Simulation summary

We ran DD-r2SCANH on Ag3NbS4 (P-43m) and found that its computed band gap is 3.24 eV.
As measured, unstrained Ca (Fm-3m) has a band gap of 0 eV (a metal, no gap). When fcc Ca (+3% axial strain in the [111] direction) is calculated with HSE, the computed band gap is 0.00 eV.
When Ta₄Ti₃ (P6/mmm, No. 191) is calculated with HSE, the computed band gap is 0.00 eV.
When In3GaAsSb3 (Pm) is calculated with r²SCAN, the computed band gap is 0.00 eV.
When AlBa₂NbO₆ (Fm3̄m, No. 225) (-2.4% axial strain in the [111] direction) is calculated with HSE, the computed band gap is 4.38 eV.
We ran HSE on Mo₅NbTi₂ (I4/mmm, No. 139) (cell parameters taken from NbW₂Mo₅) and found that its computed band gap is 0.00 eV.
We ran HSE on Hf₂PdSi₂ (Immm, No. 71) and found that its computed band gap is 0.00 eV.
When HfO₈TiZr₂ (P4̄2m, No. 111) ((100) in-plane biaxial strain of +1%) is calculated with RS-DDH, the computed band gap is 5.38 eV.
We ran HSE on Sn2OFBr (Cmme) (+3.6% shear strain between [010] and [001]) and found that its computed band gap is 2.45 eV.
When In₃PSeTe₃Zn (P1, No. 1) is calculated with GGA-PBEsol, the computed band gap is 0.65 eV.
As measured, Ag2CdSiS4 (Pmn21) has a band gap of 2.56 eV (powder, diffuse reflectance). When Ag2CdSiS4 (Pmn21) is calculated with HSE, the computed band gap is 2.21 eV.
We ran vdW-DF2 on MoNbSe₃Te (P3m1, No. 156) and found that its computed band gap is 0.00 eV.